Simulation summary

With PET-OMat-S (machine-learned potential), we obtain for VMnCo4Ga2 [R-3m] ((0001) in-plane biaxial strain of -1.5%) a volume of 12 Å³/atom.
Calculations on Mn3Co4Ge [Cmcm] with r²SCAN yield a volume of 11 Å³/atom.
With PET-OMat-S+D3(BJ) (machine-learned potential), we obtain for C12H8O2S [C2/c] (at 1 GPa) a volume of 10 Å³/atom. Experimentally, C12H8O2S (C2/c) at ambient pressure has a volume of 10.61 Å³/atom (173 K, diffraction).
Calculations on TiVIr6 [P-6m2] (pressure: 20 GPa) with r²SCAN yield a volume of 13 Å³/atom.
Calculations on ScAg5As [P4/mmm] (+1% biaxial strain in the (001) plane) with r2SCAN+SOC yield a volume of 19 Å³/atom.
With HSE, we obtain for ZnS [P63mc] (pressure: 10 GPa) a volume of 18 Å³/atom. When ZnS (8-layer polytype, P63mc) at ambient pressure is measured, the volume is 19.71 Å³/atom (diffraction).
Calculations on Mn16PbGe [C2/m] with PET-OMat-S (machine-learned potential) yield a volume of 12 Å³/atom.
With MACE-MPA-0 (machine-learned potential), we obtain for Hg4SnS5 [R-3m] a volume of 22 Å³/atom.